DFT results

Compound	Case	Method	Atomic volume [Å^3/atom]	lab value
γ-silicon nitride	(001) in-plane biaxial strain of -1.5%	MACE-MPA-0 (machine-learned potential)	8.3	unstrained Si3N4 (P63/m): volume 10.40 Å³/atom (295 K, diffraction)